Calculated properties

We ran LDA on tetragonal LiNa2S4Ta in P-42m (under uniaxial strain of +2% in the [100] direction) and found that its calculated Eg (direct) is 3.182 eV.
When orthorhombic ordered Ba0.75Ca0.25O in Cmmm (constrained to the Sr3CaO4 lattice) is calculated with PBEsol+D3(BJ), the calculated Eg (direct) is 0.540 eV.
We ran PBE0 on rhombohedral Mg6SeTe5 in R3 and found that its calculated Eg (direct) is 3.830 eV.
When tetragonal ordered Cd0.25Hg0.5Zn0.25Te in P-4m2 (biaxially strained by +2% in the (110) plane) is calculated with evGW0@r²SCAN, the calculated Eg (direct) is 0.597 eV.
We ran LAK on orthorhombic CsGaH2 in Cmcm and found that its calculated Eg (direct) is 1.226 eV.
When trigonal AgH6Rb2Rh in P-3m1 (under biaxial strain of -4.5% in the (0001) plane, other dimensions fixed) is calculated with GGA-PBEsol, the calculated Eg (direct) is 2.222 eV.
When trigonal B2GaP2Sb in P3m1 is calculated with revTPSS (remark: doubtful: the gap is so narrow that the bands may be crossed or inverted), the calculated Eg (direct) is 0.450 eV.
When tetragonal BPSi2 in I-42d (under uniaxial strain of +1.2% in the [100] direction) is calculated with r²SCAN, the calculated Eg (direct) is 0.504 eV.
We ran HSE on rhombohedral ordered In0.4Al0.6N in R-3m and found that its calculated Eg (direct) is 3.624 eV.
We ran GGA-PBEsol on K2NiF4-type Ca2O4Si in I4/mmm and found that its calculated Eg (direct) is 5.076 eV.
When monoclinic ordered Hf0.5Zr0.5STe in Cm (biaxially strained by +1% in the (100) plane) is calculated with HSE06+D3(BJ), the calculated Eg (direct) is 0.701 eV, the strain energy is 1.779 meV per atom and the average in-plane stress (tensile positive) is 1.191 GPa.
We ran SCAN on CuAu-ordered CuInS2 in P-4m2 (+3% biaxial strain in the (100) plane) (remark: doubtful: the gap is so narrow that the bands may be crossed or inverted) and found that its calculated Eg (direct) is 0.042 eV. Measurements on unstrained CuInS2 (chalcopyrite, I-42d) find a band gap of 1.53 eV.
We ran HSE on tetragonal SiS2 in I-42d and found that its calculated Eg (direct) is 4.348 eV.
We ran HSE on tetragonal GeSe in I4/m and found that its calculated Eg (direct) is 1.727 eV. As measured, GeSe (Pnma) has a smallest direct gap of 1.15 eV (single crystal, room-temperature absorption).
When tetragonal ordered Cd0.5Hg0.5S in P-4m2 (P = 8 GPa) is calculated with r²SCAN-L, the calculated Eg (direct) is 0.614 eV.
We ran DD-r²SCANH on orthorhombic F2Hg in Pnma and found that its calculated Eg (direct) is 4.186 eV.